Crystal; Symmetry; Functional; Atomic volume [Å³/atom]; experiment
monoclinic ZnWO₄ (zinc tungstate); C2/c, No. 15; vdW-DF-cx; 11.8; ZnWO4 (P2/c): volume 11.07 Å³/atom (293 K, diffraction)